Computed values

Compound, Space group, Case, Method, Remark, Mean atomic volume [Å³ per atom], expt.
Pt3S2Se4, Cm, -, PBE+D3(BJ), -, 18.9, -
InGaO3, Cm, -, PBEsol, -, 12.0, InGaO3 (P63/mmc): volume 11.42 Å³/atom (diffraction)
NiSi2, I4/mmm, -, GFN1-xTB (tight binding), doubtful: it relaxed to a cell whose proportions differ from the given one's by over 8%, 15.3, NiSi2 (Fm-3m): volume 13.17 Å³/atom (diffraction)
ordered Mg0.25Cd0.25Zn0.5O, C2, C2 site ordering, PBE, doubtful: it relaxed to a cell whose proportions differ from the given one's by over 8%, 14.0, -
c-HfO2, -, at p = 8 GPa, PBE, -, 10.6, HfO2 (Fm-3m) at ambient pressure: volume 11.15 Å³/atom (diffraction)
TiTaRu2, Fm-3m, -, revPBE, -, 15.5, -
Ga3P2Sb, P3m1, -, PBE, -, 24.1, -
rock salt HfB, -, -, PBEsol, -, 13.7, -
cubic TiS2, Fd-3m, +0.75% biaxial strain in the (001) plane, GFN1-xTB (tight binding), -, 18.9, unstrained TiS2 (C2/m): volume 39.12 Å³/atom (diffraction)
ordered In0.5Ga0.5P, P3m1, -, PBE, -, 23.6, -
MgHg3Zn2S6, P3m1, -, PBEsol, -, 22.8, -
Cd2AsBr, P3m1, -0.5% biaxial strain in the (0001) plane, PBEsol, -, 30.3, -
TiAg3Al8, C222, -, PET-OMat-S (machine-learned potential), -, 18.4, -
Ga3AsP2O12, C2, -, CHGNet 0.3.0 (machine-learned potential), -, 14.1, -
Be2YN2Cl, P-6m2, -, SevenNet-l3i5+D3(BJ) (machine-learned potential), -, 11.6, -
SiO2, P6_222, -, non-SCC DFTB (tight binding), -, 13.0, volume 13.23 Å³/atom (diffraction)
lonsdaleite Ge, -, +1.6% uniaxial strain parallel to [11-20], r²SCAN, -, 23.1, "unstrained Ge (Fd-3m): volume 22.63 Å³/atom (298 K, diffraction)"
ordered Mg0.5Zn0.5Se, P3m1, -, PET-MAD-S 1.6 (machine-learned potential), -, 24.5, -
Y2Sc4InN7, R3m, +1% equibiaxial strain in (11-20), PET-MAD-S 1.6 (machine-learned potential), -, 12.6, -
ordered Sn0.375Si0.125Ge0.5, Amm2, +1.6% uniaxial strain parallel to [001], PBE, -, 28.2, -
ordered Hf0.25Zr0.75O2, Pmmm, -, MACE-MPA-0 (machine-learned potential), -, 13.2, -
YAlN2, Cm, "Pm configuration, 50% heteroatomic pairs", PBE, -, 14.4, -
stannite Cu2ZnGeTe4, -, -, r²SCAN, -, 27.2, -
ordered Mg0.75Cd0.25F2, Cmmm, -, PBEsol, -, 12.0, -
MgZn2O3, P-3m1, -, rigid-ion Morse (force field), -, 9.2, -
cristobalite-type BPO4, I-4, -, r2SCAN+D3(BJ), -, 10.3, volume 10.38 Å³/atom (diffraction)
rock salt TaC, -, -, r²SCAN, -, 11.1, volume 11.04 Å³/atom (diffraction)
ordered Cs0.5Li0.5Cl0.5Br0.5, R3m, at p = 1 GPa, PBE, -, 29.4, -
Mn2Fe4HgGe, R-3m, -, SevenNet-l3i5 (machine-learned potential), not the ground state; doubtful: it relaxed to a cell whose proportions differ from the given one's by over 8%, 13.0, -
ordered Ba0.5Ca0.5TiO3, P4/mmm, -, rigid-ion Morse (force field), -, 12.1, -
ordered ZnS0.5Se0.5, P3m1, +1% equibiaxial strain in (0001), PBE, -, 22.1, -
antifluorite Na2O, -, +1.2% uniaxial strain parallel to [111], LDA, -, 13.2, unstrained Na2O (Fm-3m): volume 14.25 Å³/atom (diffraction)